Simulation summary

tetragonal La3FeGe [P4mm]
functional: r²SCAN+rVV10
atomic volume: 26.9 Å3/atom

tetragonal Cu2ZnI4 [P-42m]
functional: r²SCAN+SOC
hole effective mass (harmonic mean over directions): 0.581 mₑ

Sr2Ru4Si2AsP [Amm2]
functional: HISS
calculated electronic band gap: 0.00 eV

tetragonal Zn4S3Te [I-42m]
functional: DFT (PBEsol)
Debye temperature from elastic wave velocities: 307.9 K

rhombohedral Na2Li2SrP2 [R-3m]
functional: revPBE0
calculated electronic band gap: 2.52 eV

cubic TiVCr4 [F-43m]
functional: HSE06 hybrid DFT
calculated electronic band gap: 0.00 eV

cubic dicopper oxide [Pn-3m], uniaxial [110] strain of +3%
functional: r2SCAN meta-GGA
atomic volume: 12.8 Å3/atom
experimental value: unstrained Cu2O (Pn-3m): volume = 12.97 Å³/atom (diffraction)

tetragonal Cd2GeSe4 [I-4]
functional: PET-MAD-S 1.6 (machine-learned potential)
bulk modulus B0: 34 GPa